When SrPdAg (P-6m2) is calculated with hybrid DFT (HSE06), the calculated band gap is 0.0 eV.

Experimentally, CsInCl3 (charge-ordered distorted double perovskite, I4/m) has an optical gap of 3.0 eV (300 K, optical absorbance). When CsInCl3 (R-3) is calculated with hybrid DFT (HSE06), the calculated band gap is 2.4 eV.

We ran r2SCAN+SOC on ordered Sn0.0625Ge0.75Si0.1875 (P3m1) (ε_biax = +3% in the (0001) plane) and found that its calculated band gap is 0.0 eV.

We ran hybrid DFT (HSE06) on potassium aurate (KAuO2) (C2/m) and found that its calculated band gap is 3.0 eV.

When CsK2RbAu2P2 (Pm) (ε_biax = +2% in the (001) plane) is calculated with TASK, the calculated band gap is 1.9 eV.

We ran BEEF-vdW on Mg3ZnSeTe3 (Pm) and found that its calculated band gap is 1.5 eV.

As measured, unstrained TeO2 (α, P41212) has an optical gap of 3.75 eV. When alpha-tellurium dioxide (ε_biax = -3% in the (110) plane) is calculated with optB86b-vdW, the calculated band gap is 2.9 eV.

When InGaAl2N4 (I-4) is calculated with DD-r2SCANH, the calculated band gap is 3.8 eV.